DFT results

rhombohedral RbC4H (R-3m)
functional: r²SCAN+rVV10
cell volume per atom: 16.5 Å3/atom

tetragonal RuScSb (I4/mmm)
functional: PBEsol
cell volume per atom: 19.4 Å3/atom

orthorhombic HgLi2OCl2 (Cmc2_1)
functional: r²SCAN+rVV10
cell volume per atom: 18.7 Å3/atom

rhombohedral MgBiI2 (R-3m)
functional: rev-vdW-DF2
cell volume per atom: 36.1 Å3/atom

NbS2ICl (P-1)
functional: r²SCAN+rVV10
cell volume per atom: 25.2 Å3/atom

cristobalite-type phosphoryl nitride (I2_12_12_1)
functional: r2SCAN
cell volume per atom: 12.4 Å3/atom

rhombohedral Bi2CsF7 (R-3m)
functional: r2SCAN
cell volume per atom: 18.5 Å3/atom

cubic Nb2BaKO6 (Fm-3m)
functional: r2SCAN
cell volume per atom: 13.3 Å3/atom

tetragonal Ti2LiSi2 (P4/mbm)
functional: r2SCAN
cell volume per atom: 15.0 Å3/atom

Ti2TaCu2 (I4/mmm)
functional: r²SCAN+rVV10
cell volume per atom: 14.8 Å3/atom

tetragonal ScCa2LiO4 (I4/mmm)
functional: r2SCAN
cell volume per atom: 12.2 Å3/atom

trigonal Bi2PbTl2O6 (P-3)
functional: r²SCAN+rVV10
cell volume per atom: 19.9 Å3/atom

tetragonal CuTiBaAs2 (I-4m2)
functional: r2SCAN
cell volume per atom: 22.6 Å3/atom

La4O4TeSe (P4/mmm)
functional: r2SCAN
cell volume per atom: 21.6 Å3/atom

tetragonal Al2IrMg (P4_2/mnm)
functional: PBE
cell volume per atom: 18.3 Å3/atom

orthorhombic Rb2Te3 (Pnma)
functional: r²SCAN+rVV10
cell volume per atom: 40.0 Å3/atom
measured: volume 40.83 Å³/atom (diffraction)

sudburyite (palladium monoantimonide)
functional: r2SCAN
cell volume per atom: 20.6 Å3/atom
measured: volume 20.10 Å³/atom (diffraction)

spinel MgSc2Se4 (Fd-3m)
functional: r²SCAN+rVV10
cell volume per atom: 24.6 Å3/atom

RuCu2AlSi (Cmcm)
functional: r2SCAN
cell volume per atom: 12.2 Å3/atom

monoclinic Ba2B6O13H4 (P2_1)
functional: r2SCAN
cell volume per atom: 9.9 Å3/atom
measured: volume 9.86 Å³/atom (296 K, diffraction)

monoclinic TaSeS2 (P2_1/m)
functional: vdW-DF3-opt2
cell volume per atom: 19.4 Å3/atom

alpha-dibismuth triselenide
functional: rev-vdW-DF2
cell volume per atom: 29.1 Å3/atom
measured: volume 28.38 Å³/atom (diffraction)

monoclinic ZnAgRbTe2 (P2_1/c)
functional: r²SCAN+rVV10
cell volume per atom: 29.7 Å3/atom

tetragonal Al4MgSb5 (I-4)
functional: r²SCAN+rVV10
cell volume per atom: 29.9 Å3/atom

orthorhombic ZrCuKTe3 (Cmcm)
functional: r2SCAN
cell volume per atom: 29.8 Å3/atom

monoclinic Sn2Cs2O3 (C2/c)
functional: r²SCAN+rVV10
cell volume per atom: 25.1 Å3/atom
measured: Sn2Cs2O3 (Pnma): volume 26.63 Å³/atom (diffraction)

hexagonal BaKSb (P6_3/mmc)
functional: r²SCAN+rVV10
cell volume per atom: 38.2 Å3/atom

tetragonal BiSnMg2Ba (P4/nmm)
functional: r²SCAN+rVV10
cell volume per atom: 30.2 Å3/atom

hexagonal NiCa7Ge (P-6m2)
functional: r2SCAN
cell volume per atom: 36.7 Å3/atom

monoclinic Bi2HfRb4S (Pm)
functional: r²SCAN+rVV10
cell volume per atom: 41.2 Å3/atom

BaSrPd (R3), no spin
functional: r²SCAN+rVV10
cell volume per atom: 37.5 Å3/atom

cubic RuMoGe (F-43m)
functional: r2SCAN
cell volume per atom: 16.7 Å3/atom